Crystal  Symmetry  Case  Theory  Calculated bandgap [eV]  measured
wurtzite aluminium arsenide  P6_3mc  uniaxially strained by -2.4% along [11-20]  GW (G₀W₀@PBE)  2.10  unstrained AlAs (F-43m): band gap = 2.16 eV